DFT results

- K2Zn2STeSe [Cm], on the lattice of K2Cd2STeSe: PBEsol0 theoretical band gap 2.96 eV
- Y2C [R-3m]: PBEsol DOS near E_F (about ±0.2 eV) 0.932 states/eV per atom, Fermi velocity averaged over the Fermi surface 2.288 10⁵ m/s, G_VRH 27.26 GPa, Hill-averaged Young's modulus 71.43 GPa, C11 143.6 GPa, C12 51.26 GPa
- Hf2Ni2Au [P4/mbm], -2% biaxial strain in the (100) plane: HSE06 theoretical band gap 0.00 eV
- Sc2Zn2O5 [P-3m1]: evGW0@r²SCAN theoretical band gap 4.54 eV
- Ca5MgTe5S [Cm], +1.5% biaxial strain in the (100) plane: r²SCAN+rVV10 harmonic mean of the directional hole effective masses 0.408 m_0
- InYS2 [Cmme]: BEEF-vdW (remark: doubtful: it includes the strain energy of another functional's geometry) ΔE_f -1.25 eV per atom
- CuAg3Au3In3 [P3m1]: PET-OMat-S (machine-learned potential) G_VRH 14.36 GPa, Hill-averaged Young's modulus 40.57 GPa, C11 99.42 GPa, C12 77.13 GPa, C13 53.64 GPa, C33 128.8 GPa
- HgGeSe [P21/m]: PET-OMat-S (machine-learned potential) (remark: doubtful: it relaxed to a cell whose proportions differ from the given one's by over 8%) lowest optical phonon frequency at Γ (imaginary shown as negative) 13.29 cm⁻¹
- LaMnSiN [P4/nmm]: r2SCAN (remark: doubtful) ΔE_f -1.01 eV per atom
- P [R-3m], -1.2% uniaxial strain along [0001]: rVV10 ΔE vs. the undeformed cell 0.363 meV per atom, tension-positive uniaxial stress -0.347 GPa
- ordered Mo0.25W0.75Te2 [Cc]: rVV10 ΔE_f -0.05 eV per atom
- Bi2O2Se [I4/mmm], +0.75% uniaxial strain along [100]: PBEsol (remark: doubtful: the result may have an error that comes from the set-up or the analysis) conduction-band effective mass 0.16 m_0 [measured: unstrained Bi2O2Se (I4/mmm): electron mass 0.13 m_e (in the basal plane, Shubnikov-de Haas oscillations)]
- RuBi4Br2 [I4/m], +2% biaxial strain in the (110) plane: r²SCAN+D3(BJ) (remark: doubtful: the cells may differ in a second way, such as a distortion that only some of them made, so their differences needn't come from the stated change) calculated density 8.139 g cm⁻³, perpendicular strain ε_⊥ along the (110) normal -1.848 %
- Mg2FeH6 [Fm-3m], +6.75% shear strain between [110] and [001]: PBEsol lowest optical phonon frequency at Γ (imaginary shown as negative) 186.0 cm⁻¹
- LiC12, sheet: r²SCAN+rVV10 DOS near E_F (about ±0.2 eV) 0.161 states/eV per atom
- InSb, -1.6% biaxial strain in the (110) plane: TPSS atomic volume 35.2 A^3/atom [measured: unstrained InSb (F-43m): volume 33.98 Å³/atom (diffraction)]
- Ga5P2AsSb2 [I-4m2]: r2SCAN atomic volume 24.0 A^3/atom
- Hg7In [Fm-3m]: PBEsol atomic volume 23.6 A^3/atom
- Mg2RuFeO6 [R3], R3 order with 77% unlike pairs: PBEsol (remark: doubtful) max. atomic spin moment m_s 3.501 μB, energy difference ΔE with respect to the R3 arrangement having 100% dissimilar-atom pairs 7.069 meV per atom
- wurtzite InN [P63mc]: PBEsol G_VRH 53.95 GPa, Hill-averaged Young's modulus 142.8 GPa, C11 214.3 GPa, C12 106.3 GPa, C13 88.13 GPa, C33 221.5 GPa [measured: C12 104 GPa (298 K); InN (P63mc): C11 225 GPa (film, grazing-incidence inelastic x-ray scattering), C13 108 GPa (film, grazing-incidence inelastic x-ray scattering), C33 265 GPa (film, grazing-incidence inelastic x-ray scattering)]
- Y2AuPd3 [P4mm]: HSE12 (remark: doubtful) DOS near E_F (about ±0.2 eV) 0.281 states/eV per atom
- Co5Al7 [Amm2], +4.5% shear strain between [100] and [010]: MEAM (force field) ΔE vs. the undeformed cell 9.361 meV per atom, shear stress τ 5.057 GPa
- CuFeBr2I2 [C2]: r2SCAN atomic volume 33.9 A^3/atom
- HfNi6Ge6 [P6/mmm], +1.5% biaxial strain in the (0001) plane: PBEsol atomic volume 13.4 A^3/atom
- FeAu [R-3m], spins ferromagnetic: PBEsol ΔE_f 0.26 eV per atom
- CrS2 [C2/m], on the lattice of TiS2: r²SCAN+rVV10 DOS near E_F (about ±0.4 eV) 0.610 states/eV per atom, spin polarization near the Fermi level 70.10 %, max. atomic spin moment m_s 2.715 μB
- kesterite Cu2ZnSnS4, at 8 GPa: PBEsol conduction-band effective mass 0.08 m_0
- TiCrFe2Ir2Al2 [P-4m2]: PBEsol (remark: not the ground state) calculated density 10.64 g cm⁻³, mean distance to the closest neighbouring atom 2.537 angstrom, a 4.149 angstrom, c-axis length 5.894 angstrom, average distance from the Cr site to its 8 nearest neighbors 2.531 angstrom
- ZrMo2Si3C6 [P3m1]: PET-OMat-S (machine-learned potential) C11 287.1 GPa, C12 114.0 GPa, C13 127.0 GPa, C33 403.9 GPa, C44 -43.53 GPa
- LiIn3As2S2 [P-4m2]: PBEsol θ_D from elastic constants 241.7 K
- C5H4N2O2 [P21/m], at 1 GPa: HSE06+D3(BJ) atomic volume 9.3 A^3/atom [measured: C5H4N2O2 (P21/m) at ambient pressure: volume 10.17 Å³/atom (293 K, diffraction)]
- ordered Cd0.6Zn0.4Se0.6Te0.4 [R3m], at 4 GPa: r2SCAN DOS near E_F (about ±0.2 eV) 0.208 states/eV per atom